DFT results

## CrTeBr [Pmmn]
r2SCAN+rVV10 results
average volume per atom: 26.4 Å^3/atom

## Cu₂Ca₃Si₂ [C2/m]
DFT (r2SCAN) results
ρ: 3.21 g/cm³
energy above the lowest-energy combination of other phases: 13 meV per atom
cohesive energy per atom: 3.76 eV/atom
electronic density of states at the Fermi level N(EF): 0.32 per eV per atom

## sodium-doped SnS with a dopant concentration of 10^19.4 cm⁻³, annealed at 350 °C after growth at 380 °C, an anion share of 1 and a hydrogen partial pressure of 10^−4 bar
VASP (PBEsol) results
remark: hydrogen from H2 or its compound with the anion, whichever gives it the lower chemical potential
log10 of the hole concentration in cm⁻³: 19.51
solid solubility as log10(atoms/cm³): 20.27
chemical-potential supersaturation: -0.263 eV

## CsSb4O6Cl [P6/mmm]
HSE06+D3 results
computed energy gap: 3.93 eV

## Si: silicon with 1 Ga added and 3 Si removed, structure bd677c
Our DFT code (PBEsol) results
relative energy (starting structure = 0): 0.27 eV

## niobium-doped WS₂ with a dopant concentration of 10^20.55 cm⁻³, grown at 1100 °C and anion share 1
Our DFT code (r2SCAN) results
log10 of the hole concentration in cm⁻³: 20.55
chemical-potential supersaturation: -0.105 eV

## WSiB [Cmcm]
DFT (r2SCAN) results
ρ: 11.25 g/cm³
cohesive energy per atom: 6.37 eV/atom
electronic density of states at the Fermi level N(EF): 0.393 per eV per atom

## HfNa₂Cl₆ [P2₁/c]
r2SCAN+rVV10 results
computed energy gap: 4.55 eV

## MgSeO₄ [I4₁/a]
DFT (r2SCAN) results
ΔEf: -1.47 eV/atom
measured: MgSeO4 (phase not stated): formation enthalpy = -968.51 kJ/mol (298 K)

## SnCdCl₆ [R3̄]
r2SCAN+rVV10 results
ρ: 3.79 g/cm³
energy above the lowest-energy combination of other phases: 16 meV per atom
cohesive energy per atom: 2.84 eV/atom

## BiO(NO3) [Pcca]
hybrid DFT (HSE06) results
computed Eg^dir: 4.13 eV

## MoSi2-type Ti2Pd [I4/mmm], (103) surface
DFT (r2SCAN) results
work function φ: 4.18 eV

## AlKGe₂O₆ [C2/c]
a learned potential, which relaxed it where DFT didn't results
average atomic volume at the MLIP-relaxed geometry: 11.60 Å^3/atom
E_form (relaxed and evaluated with an ML potential): -2.390 eV/atom
ML-predicted energy above hull at the ML-relaxed geometry: 48 meV per atom

## (0001)-oriented Zr₄LiSe₅ surface [R3m]
DFT (r2SCAN) results
specific surface energy: 0.53 J/m2

## Cs2CuRhF6 [P-3m1]
DFT (r2SCAN) results
ρ: 4.92 g/cm³
energy above the lowest-energy combination of other phases: 115 meV per atom
cohesive energy per atom: 3.79 eV/atom

## LaN [Imm2]
DFT (r2SCAN) results
ΔEf: -1.53 eV/atom
measured: LaN (Fm-3m): formation enthalpy = -316.9 kJ/mol (powder, 298 K, oxide melt solution calorimetry)

## La₈NaH₈S₆ [R3̄m], along: 0 0 1
DFT (r2SCAN) results
peak tensile stress σ_max of the ideal crystal: 11.7 GPa
critical tensile strain εc at peak stress: 17 %

## SnNa₄O₃ [Cc]
r2SCAN+rVV10 results
ΔEf: -1.56 eV/atom

## sodium-doped Cu₂O with a dopant concentration of 10^18.5 cm⁻³, grown at 1100 °C and anion share 1
Our DFT code (r2SCAN) results
acceptor transition level relative to the VBM: 0.145 eV

## Li11Ir7Pt4Ga22 [C2/m]
a learned potential, at 300 K with vibrations, on a structure that the potential relaxed and DFT didn't results
volume at 300 K from a machine-learned potential including vibrational effects: 13.97 Å^3/atom

## Li3LaP2 [P-3m1]
DFT (r2SCAN) results
ρ: 3.43 g/cm³
energy above the lowest-energy combination of other phases: -17 meV per atom
cohesive energy per atom: 3.73 eV/atom

## TmNi2Ge2 [I4/mmm], interstitial H
DFT (r2SCAN) results
remark: 4f moments left out
H binding energy (one added atom): -0.35 eV
volume occupied by a single inserted H atom: 2.6 Å^3
net cell magnetic moment change ΔM for one added H atom: 0.00 μB

## LuTi2Si [Cmcm]
DFT (r2SCAN) results
largest atomic magnetic moment: 0.06 μB
net magnetization: 0.03 T
magnitude of the spin polarization at the Fermi level: 31 %
magnetic energy difference ΔE = E_other − EFM (lowest-energy other order): 2 meV per magnetic atom

## Cs7Li2Si2O8 [P-1]
DFT (PBE) results
ΔEf: -1.94 eV/atom